Simulation summary

| crystal | space group | system | measured | theory | remark | result |
|---|---|---|---|---|---|---|
| orthorhombic LaNiO$_3$ | Imma | - | - | MACE-MPA-0 (machine-learned potential) | - | energy relative to the R-3c phase 0.58 meV per atom |
| rhombohedral Hf$_2$FeN | R3m | - | - | MACE-MPA-0 (machine-learned potential) | - | shear modulus (VRH average) 62.44 GPa; Hill Young's modulus E$_H$ 161.0 GPa; elastic stiffness c11 249.0 GPa; elastic stiffness c12 131.5 GPa; elastic stiffness c13 54.47 GPa; elastic stiffness c33 197.4 GPa |
| rhombohedral Ta$_2$Al$_3$Ti$_2$ | R-3m | - | - | HSE06 | - | average volume per atom 16.4 Å³ per atom |
| rock salt SnTe | - | -2.4% uniaxial strain along [001], other dimensions held | - | AM05 | - | strain-induced change in total energy 7.997 meV per atom; longitudinal stress in uniaxial tension (+) or compression (−) -3.550 GPa |
| orthorhombic AgBi | Cmcm | - | - | r2SCAN | - | ρ$_{calc}$ 10.73 g/cm3; mean distance to the closest neighbouring atom 2.915 angstrom; cell parameter a 4.144 angstrom; b 10.83 angstrom; lattice constant c 4.372 angstrom; ⟨d$_{NN}$⟩ (Bi site, 7-fold coordination) 3.095 angstrom |
| rhombohedral CdIn$_2$SiO$_6$ | R3 | +1.5% uniaxial strain along [0001] | - | PBEsol | doubtful | hole eff. mass (directional harmonic avg.) 2.359 mₑ |
| Mg2YAsO6 | R3 | - | - | TASK | - | calculated lowest direct band-gap energy E$_{dir}$ 5.617 eV |
| Ca2Ti2O5 | P4/mmm | - | - | LAK | - | DOS within ~0.2 eV of E$_F$ 0.212 states/eV per atom |
| NiAs-type MgSe | P63/mmc | - | MgSe (zinc blende, F-43m): band gap 4.05 eV (300 K) | B1WC | - | calculated VBM–CBM gap 3.47 eV |
| Ta2Ir5RuSi4 | I4/mmm | - | - | rev-vdW-DF2 | - | calculated VBM–CBM gap 0.00 eV |
| rhombohedral CsIO$_3$ | R3m | -2.4% biaxial strain in the (0001) plane | - | PBEsol | without LO-TO splitting | highest optical phonon frequency at Γ 698 cm⁻¹ |
| cubic Ti$_2$Pt$_6$B | Fm-3m | - | - | BEEF-vdW | - | DOS within ~0.2 eV of E$_F$ 1.317 states/eV per atom; spin polarization near E$_F$ 71.11 %; maximum spin magnetic moment on a single atom 0.908 Bohr magnetons |
| orthorhombic Y$_2$Ga$_3$ | Cmcm | - | - | PET-OMat-S (machine-learned potential) | without LO-TO splitting | highest optical phonon frequency at Γ 269 cm⁻¹ |
| HgSe | R3m | - | HgSe (F-43m): volume 28.07 Å³/atom (diffraction) | r2SCAN | - | average volume per atom 29.7 Å³ per atom |
| AgIrCu2Al2 | Fmm2 | - | - | r2SCAN | - | average volume per atom 14.8 Å³ per atom |
| Ta6TiV3Ag2 | I4mm | - | - | MACE-MPA-0 (machine-learned potential) | doubtful: it relaxed to a cell whose proportions differ from the given one's by over 8% | average volume per atom 17.0 Å³ per atom |
| anti-Ruddlesden-Popper Sr4Sb2O | I4/mmm | - | - | HSE06 | - | calculated VBM–CBM gap 1.51 eV |
| tetragonal BaCu$_2$O$_2$ | I4$_1$/amd | +3% uniaxial strain along [001] | unstrained BaCu2O2 (I41/amd): volume 16.48 Å³/atom (diffraction) | optB88-vdW | - | average volume per atom 16.7 Å³ per atom |
| cubic MgSn$_3$ | Pm-3m | - | - | MACE-MPA-0 (machine-learned potential) | without LO-TO splitting | highest optical phonon frequency at Γ 141 cm⁻¹ |
| trigonal Na$_2$LiFeH$_6$ | P-3m1 | spins parallel | - | LDA (VWN) | - | DOS within ~0.4 eV of E$_F$ 0.392 states/eV per atom; spin polarization near E$_F$ -99.22 %; maximum spin magnetic moment on a single atom 1.012 Bohr magnetons |
| ScIrCoGe | F-43m | on the lattice of ScIrCoSn | - | WC | - | DOS within ~0.2 eV of E$_F$ 0.376 states/eV per atom; Fermi velocity averaged over the Fermi surface 4.317 10⁵ m/s; spin polarization near E$_F$ 80.59 %; maximum spin magnetic moment on a single atom 1.122 Bohr magnetons |
| rhombohedral CH$_6$BF$_4$N$_3$ | R3m | - | optical gap 6.42 eV (UV transmission cut-off edge) | HISS | - | calculated VBM–CBM gap 8.28 eV |
| monoclinic VMo$_2$PtTe$_8$ | P2/m | - | - | HSE06 | doubtful | maximum spin magnetic moment on a single atom 1.945 Bohr magnetons |
| HfTiTe4 | P2/m | - | - | GAM | doubtful: it includes the strain energy of another functional's geometry | enthalpy of formation -0.28 eV atom⁻¹ |
| monoclinic NbAl$_6$ | C2/m | - | - | r2SCAN | - | DOS within ~0.2 eV of E$_F$ 0.457 states/eV per atom; shear modulus (VRH average) 41.16 GPa; Hill Young's modulus E$_H$ 109.2 GPa; ν (Hill average) 0.326; longitudinal wave speed c$_L$ in a polycrystal 6.567 km s⁻¹; transverse acoustic velocity v$_T$ in polycrystalline form 3.336 km s⁻¹ |
| trigonal ZrPt$_4$S$_7$Se$_3$ | P3m1 | - | - | r2SCAN+rVV10 | - | ρ$_{calc}$ 7.345 g/cm3; mean distance to the closest neighbouring atom 2.455 angstrom; cell parameter a 3.620 angstrom; lattice constant c 26.56 angstrom; ⟨d$_{NN}$⟩ (Zr site, 6-fold coordination) 2.609 angstrom |
| La2CoPtC | P4/mmm | - | - | PBEsol | - | elastic stiffness c33 323.0 GPa; elastic stiffness c44 16.75 GPa; ν (Hill average) 0.345; longitudinal wave speed c$_L$ in a polycrystal 4.232 km s⁻¹; transverse acoustic velocity v$_T$ in polycrystalline form 2.058 km s⁻¹; Debye temperature (elastic) 255.5 K |
| Ta3ReS6Se2 | Imm2 | (010) plane strained biaxially by -1.5% | - | HSE06+D3(BJ) | - | calculated VBM–CBM gap 0.00 eV |
| orthorhombic Ba$_3$SnS$_4$ | Pmm2 | - | - | r2SCAN | - | bulk elastic modulus 39 GPa |
| monoclinic CsCuAs | C2/m | -1.5% biaxial strain in the (100) plane, other dimensions held | - | HSE06 | - | DOS within ~0.2 eV of E$_F$ 0.279 states/eV per atom |
| trigonal SnHgS$_2$ | P-3m1 | - | - | r2SCAN | without LO-TO splitting | highest optical phonon frequency at Γ 348 cm⁻¹ |
| tetragonal SrWNiAs$_2$ | I-4m2 | - | - | LDA | - | DOS within ~0.2 eV of E$_F$ 0.754 states/eV per atom |